At the EAM (force field) level, rhombohedral Co2Ni2Cu (R3m) (-0.75% (0001) biaxial strain) shows a volume of 11 Å³ per atom.
According to PBE+D3(BJ), trigonal TiTaSnTe6 (P3m1) (at a pressure of 4 GPa) has a volume of 25 Å³ per atom.
At the PET-MAD-S 1.6 (machine-learned potential) level, hexagonal Ru2B3 (P63/mmc) (-1% (0001) biaxial strain) shows a volume of 9 Å³ per atom. Measurements on unstrained Ru2B3 (P63/mmc) find a volume of 9.36 Å³/atom (diffraction).
At the MACE-MPA-0 (machine-learned potential) level, Fe3Pt2Ni3 (P4mm) (-1.5% uniaxial strain along [110]) shows a volume of 13 Å³ per atom.
At the PBE+D3(BJ) level, CuCl (P4/nmm) shows a volume of 18 Å³ per atom. In experiments on CuCl (P63mc), the volume is 21.25 Å³/atom (diffraction).
At the DFT (r2SCAN) level, trigonal CaTiMoO6 (P312) shows a volume of 13 Å³ per atom.
At the SevenNet-l3i5 (machine-learned potential) level, β-quartz GeO2 (P6222) shows a volume of 17 Å³ per atom. When GeO2 (P42/mnm) is measured, the volume is 9.23 Å³/atom (diffraction).
At the MACE-MPA-0 (machine-learned potential) level, 4H-SrMnO3 (P63/mmc) (remark: not the ground state) shows a volume of 12 Å³ per atom. Experimentally, it has a volume of 11.64 Å³/atom (diffraction).